First-principles data

In the lab, InSe (R3m) shows a bulk modulus of 34.6 GPa (the Reuss average, a lower bound, from the elastic constants).
Task: estimate the r2SCAN+rVV10 result for 3R-indium monoselenide.
Answer: bulk modulus B 28 GPa

Measurements on Fe5Si3 (P63/mcm) find a bulk modulus of 172 GPa (Synchrotron XRD to 96 GPa).
Q: What does r2SCAN give for Fe5Si3 in Cmmm, no. 65?
A: The bulk modulus B is 251 GPa.

Experimentally, CO2 (I, Pa-3) has a bulk modulus of 6.1 GPa.
Task: estimate the r2SCAN+rVV10 result for carbon dioxide in P42/mnm, no. 136.
Answer: bulk modulus B 11 GPa

Q: What does r2SCAN give for BiO2 in C2/c?
A: The bulk modulus B is 79 GPa.

Q: What does r2SCAN give for Fe6Ta4O19 in P-31m, no. 162?
A: The bulk modulus B is 109 GPa.

Task: estimate the r2SCAN result for Tl2SrAs2O7 in C2, no. 5.
Answer: bulk modulus B 41 GPa

Q: What does r2SCAN give for Hf2Fe17 in P63/mmc, no. 194?
A: The bulk modulus B is 158 GPa.

Q: What does r2SCAN give for MoRu3P2 in Pmc21?
A: The bulk modulus B is 272 GPa.

Task: estimate the r2SCAN result for Ca2Nb3W3O18 in P-3m1, no. 164.
Answer: bulk modulus B 84 GPa

Task: estimate the r2SCAN result for LuTcN3 in Pnma, no. 62.
Answer: bulk modulus B 259 GPa

Q: What does r2SCAN give for FeBeSi in Fdd2, no. 43?
A: The bulk modulus B is 218 GPa.

Q: What does r2SCAN give for PaTiN3 in Pnma, no. 62?
A: The bulk modulus B is 245 GPa.

Q: What does r2SCAN give for zinc thioaluminate in I-4, no. 82?
A: The bulk modulus B is 52 GPa.

Task: estimate the r2SCAN result for Li5MgNi2ScIrO10 in C2.
Answer: bulk modulus B 124 GPa

Q: What does r2SCAN give for Ba3Sn4Ge2 in Pnma?
A: The bulk modulus B is 27 GPa.

Q: What does r2SCAN give for BaFeAs2 in Imm2, no. 44?
A: The bulk modulus B is 53 GPa.